| crystal | space group | case | theory | remark | result | experiment |
|---|---|---|---|---|---|---|
| rhombohedral Al1 Bi1 O3 | R3̄ | (112̄0) slab, 10.1 Å thick film | GGA-PBEsol | - | γ_surf 0.82 J m⁻² | - |
| trigonal N1 Nb1 Ta1 | P31m | - | PET-MAD-S 1.6 (machine-learned potential) | - | elastic modulus C44 115.4 GPa; Poisson's ratio νH in the Hill approximation 0.313; isotropic aggregate VP 5.502 km/s; transverse elastic wave velocity in the polycrystal 2.872 km/s; Debye temperature from elastic wave velocities 402.5 K | - |
| beta-GaSe | P63/mmc | sheet, 3 layers | PBE+D3(BJ) | - | CBM effective mass 0.13 m_0 | - |
| rhombohedral Fe1 Mn1 O3 | R3c | - | GGA-PBEsol | not the ground state | D(E) averaged from about 0.4 eV below to about 0.4 eV above EF 0.676 states/eV per atom; spin polarisation of the electronic states near the Fermi level -49.49 %; largest local magnetic moment (spin contribution) 3.689 Bohr magnetons | - |
| rhombohedral In2 S1 Se1 | R3m | - | r²SCAN+D4 | - | calculated lowest direct bandgap 0.961 eV | - |
| cubic STO | - | neutral titanium antisite on the strontium site, 40-atom cell, chemical potentials of the pure elements | PET-OMat-S+D3(BJ) (machine-learned potential) | - | energy of formation 5.07 eV | - |
| Ge2Sb2Te5 | Cm | (010) surface, 9.0 Å film | revPBE | - | calculated Eg 0.00 eV | Ge2Sb2Te5 (hexagonal): optical gap = 0.5 eV (degenerate p-type, Burstein-Moss shifted) |
| monoclinic Co2 Ge1 Si1 | P2₁ | (1 0 0) slab, 18.1 Å thick film | GGA-PBE | - | vacuum work function 4.51 eV | - |
| CdHgSSe | P3m1 | - | DFT-LDA | doubtful | modulus of rigidity (Hill average) 15.06 GPa; modulus of elasticity (Hill average) 41.86 GPa; elastic modulus C11 83.57 GPa; elastic modulus C12 56.34 GPa; elastic modulus C13 48.05 GPa; elastic modulus C33 97.59 GPa | - |
| monoclinic Ir3 Se5 Te1 | Cm | - | PET-OMat-S (machine-learned potential) | - | transverse elastic wave velocity in the polycrystal 2.151 km/s; Debye temperature from elastic wave velocities 259.3 K | - |
| Cr1 Ge1 Te3 | - | 2D sheet | PW91 | - | VBM depth below vacuum 4.91 eV | - |
| cubic Ag1 Ti3 | Pm3̄m | (1 1 1) slab, 4.7 Å thick film | r2SCAN meta-GGA | - | vacuum work function 4.14 eV | - |
| sulphotsumoite (Bi₃Te₂S) | - | substitutional iodine on the sulfur site, 1 of 6 replaced | PBE+D3 | doubtful: it includes the strain energy of another functional's geometry | ΔE_sub -0.09 eV | - |
| monoclinic Nb1 O8 Ta1 Y2 | P2 | - | MACE-MPA-0 (machine-learned potential) | - | Debye temperature from elastic wave velocities 445.3 K | - |
| Ga3Te2Se | Cm | sheet, 1 layer | r²SCAN+D3(BJ) | - | calculated lowest direct bandgap 1.881 eV | Ga3Te2Se (alloy, C2/m): band gap = 1.78 eV (nanostructure, room-temperature photoluminescence) |
| cubic Co1 Fe1 Nb1 Si1 | F4̄3m | (1 1 0) slab, 4.1 Å thick film | DFT-LDA | - | vacuum work function 4.19 eV | - |
| In2Ga4P3Sb3 | Pmm2 | neutral In-on-Ga antisite (next to 4 P), 24-atom cell, from the pure elements | r2SCAN meta-GGA | - | energy of formation 0.04 eV | - |
| rhombohedral gadolinium aluminate | R3̄c | - | HSEsol | - | largest local magnetic moment (spin contribution) 6.858 Bohr magnetons | GdAlO3 (Pnma): ordered moment = 6.1 μB (for Gd, below 0.83 of the Néel temperature, neutron diffraction) |
| C14 zirconium dialuminide | - | - | DFT-LDA | - | D(E) averaged from about 0.4 eV below to about 0.4 eV above EF 0.383 states/eV per atom | - |
| monoclinic Se4 Sn1 Ti1 | P2/m | 2D sheet, 2 ML | DFT-LDA | - | D(E) averaged from about 0.2 eV below to about 0.2 eV above EF 0.233 states/eV per atom | - |
| trigonal Ba2 Nb2 O15 Sr3 Ta2 | P3m1 | - | SevenNet-l3i5+D3(BJ) (machine-learned potential) | - | bulk modulus 122 GPa | - |
| orthorhombic N3 Ti2 Zr1 | Immm | (0 1 0) slab, 4.4 Å thick film | GGA-PBE | - | D(E) averaged from about 0.2 eV below to about 0.2 eV above EF 0.528 states/eV per atom | - |
| tetragonal Ge3 Si1 | P4̄m2 | - | GFN1-xTB (tight binding) | - | Debye temperature from elastic wave velocities 333.4 K | - |
| Mo3 N4 Ta1 | - | thin (101̄0)-oriented layer, ca. 7 Å thick, outermost nitrogen exchanged for arsenic | r²SCAN+D3(BJ)+SOC | - | calculated Eg 0.00 eV | - |
| cubic cerium hexaboride | Pm3̄m | substitutional neodymium on the cerium site, 1 of 4 replaced | MACE-MPA-0 (machine-learned potential) | - | ΔE_sub 0.34 eV | - |
| hexagonal S1 Se1 Zr1 | P6̄m2 | substitutional chlorine on the selenium site, 1 of 8 replaced | PBE+D3(BJ) | - | cell parameter a 3.584 Å; lattice parameter c 12.28 Å; ⟨d⟩ from the doped site to its 3 NNs 2.679 Å; change in average atomic volume -0.591 % | - |
| luzonite-type Ga₃InP₄ | P4̄3m | neutral gallium vacancy, 32-atom cell, chemical potentials of the pure elements | GGA-PBEsol | - | energy of formation 4.22 eV | - |
| orthorhombic Ba2 Ge1 Si3 | Imm2 | (0 1 0) slab, 9.4 Å thick film | GGA-PBE | doubtful: it includes the strain energy of another functional's geometry | γ_surf 0.67 J m⁻² | - |
| PtPdTe2Se2 | Pm | I substituting for Te (next to 2 Pd and 1 Pt), 1 in 8 | MACE-MPA-0 (machine-learned potential) | - | ΔE_sub 0.36 eV | - |
| monoclinic Hf3 S8 Ti1 | P2/m | - | rev-vdW-DF2 | doubtful: it includes the strain energy of another functional's geometry | E_form -1.69 eV per atom | - |
| CoCuAl3 | P3m1 | Pt substituting for Cu, 1 in 6 | GGA-PBE | doubtful: it includes the strain energy of another functional's geometry | ΔE_sub -1.54 eV | - |
| hexagonal Ag1 Pb1 Y1 | P6̄2m | (101̄0) slab, 13.1 Å thick film | DFT-LDA | - | vacuum work function 2.99 eV | - |